* orthorhombic Cd2MgS3 (space group Imm2): PBEsol (remark: without LO-TO splitting) highest phonon wavenumber at q = 0 (without LO–TO splitting) 340 cm^-1
* delafossite CuGaO2, biaxially strained by +1% in the (0001) plane: LDA strain energy 0.984 meV/atom
* diamond-cubic Ge (space group Fd-3m), biaxially strained by +1.5% in the (001) plane: Tersoff (force field) mean atomic volume 23.1 A^3/atom [measured: unstrained Ge (Fd-3m): volume = 22.63 Å³/atom (298 K, diffraction)]
* 3C-Ag, +1.5% biaxial (001) strain at constant perpendicular cell length: r²SCAN electron-phonon resistivity at 300 K 2.0 μΩ-cm [measured: unstrained Ag (fcc, Fm-3m): resistivity = 1.6 μΩ cm (293 K)]
* orthorhombic GeSi (space group Pmma): r²SCAN mean atomic volume 21.3 A^3/atom
* hexagonal NZr (space group P63/mmc): r²SCAN (remark: without LO-TO splitting) highest phonon wavenumber at q = 0 (without LO–TO splitting) 624 cm^-1
* hexagonal La2O2S (space group P-3m1), at 8 GPa: HSE06@PBE computed band gap 4.51 eV
* tetragonal HgTe2Zn (space group P-4m2): PBEsol polycrystalline transverse sound velocity 1.612 km s⁻¹, elastic Debye temperature θ_D 171.0 K
* tetragonal AlN2Sc (space group P-4m2): PBE mean atomic volume 12.6 A^3/atom
* rock-salt BrK: PBEsol longitudinal acoustic velocity (polycrystalline average) 3.091 km s⁻¹, polycrystalline transverse sound velocity 1.711 km s⁻¹, elastic Debye temperature θ_D 173.9 K [measured: longitudinal speed of sound = 3.051 km/s (rock salt, single crystal, 300 K, Hill average of single-crystal constants, ultrasonic pulse), transverse speed of sound = 1.7 km/s (at 298 K), Debye temperature = 177 K (representative value)]
* rhombohedral KNbO3 (space group R3m), -1.5% biaxial strain in the (0001) plane: PBEsol mean atomic volume 12.6 A^3/atom [measured: unstrained KNbO3 (P4mm): volume = 12.98 Å³/atom (diffraction)]
* trigonal Al3As4Ga (space group P3m1): HSE06@PBE computed lowest direct band-gap energy E_dir 1.862 eV [measured: Ga0.25Al0.75As (alloy, F-43m): smallest direct gap = 2.42 eV (300 K, Schottky barrier photoresponse)]
* Ga2AlAs3 (space group I-4m2): LDA orientationally averaged effective hole mass (harmonic average) 0.128 m_0
* ε-NTa (space group P-62m): PBEsol electron-phonon resistivity at 300 K 10.7 μΩ-cm [measured: resistivity = 128 μΩ cm (ε)]
* tetragonal Fe2NbSb2V (space group P-4m2): PET-OMAD-S (machine-learned potential) polycrystalline transverse sound velocity 2.521 km s⁻¹, elastic Debye temperature θ_D 332.9 K
* cubic AuPt3 (space group Pm-3m): PBEsol crystallographic density D_x 20.99 g cm⁻³, average nearest-neighbour interatomic distance 2.797 angstrom, unit-cell parameter a 3.956 angstrom, average distance d_avg from Pt to the 12 nearest atoms 2.797 angstrom, average distance d_avg from Au to the 12 nearest atoms 2.797 angstrom
* tetragonal Al3W2 (space group I4/mmm): PET-OMAD-S (machine-learned potential) frequency of the lowest Γ-point optical mode (negative values denote imaginary frequencies) 110.6 cm^-1
* tetragonal Br4K2Pt (space group P4/mmm), biaxially strained by -2% in the (001) plane: PBEsol electron effective mass 0.62 m_0
* cubic AlRu (space group P213): PBEsol crystallographic density D_x 7.748 g cm⁻³, average nearest-neighbour interatomic distance 2.448 angstrom, unit-cell parameter a 4.788 angstrom, mean distance between the ruthenium site and the 7 closest atoms 2.568 angstrom [measured: AlRu (CsCl type (B2), Pm-3m): density = 7.87 g/cm³ (theoretical density)]
* α-NaAlO2 (space group R-3m): PET-OMAD-S (machine-learned potential) mean atomic volume 9.5 A^3/atom
* zinc-blende BeSe: GW (G0W0@PBEsol) computed band gap 3.63 eV [measured: band gap = 4.3 eV (adamantine, 300 K)]
* cubic Nb (space group Im-3m), -1% axial strain in the [110] direction: PBE mean density of states in a window of roughly ±0.2 eV centred on E_F 1.533 states/eV per atom, Fermi-surface average of v_F 5.526 10⁵ m/s
* hexagonal HfN4Ti3 (space group P-6m2): LDA mean atomic volume 9.6 A^3/atom
* cubic BaF2: r²SCAN+rVV10 mean atomic volume 19.4 A^3/atom [measured: volume = 19.86 Å³/atom (diffraction)]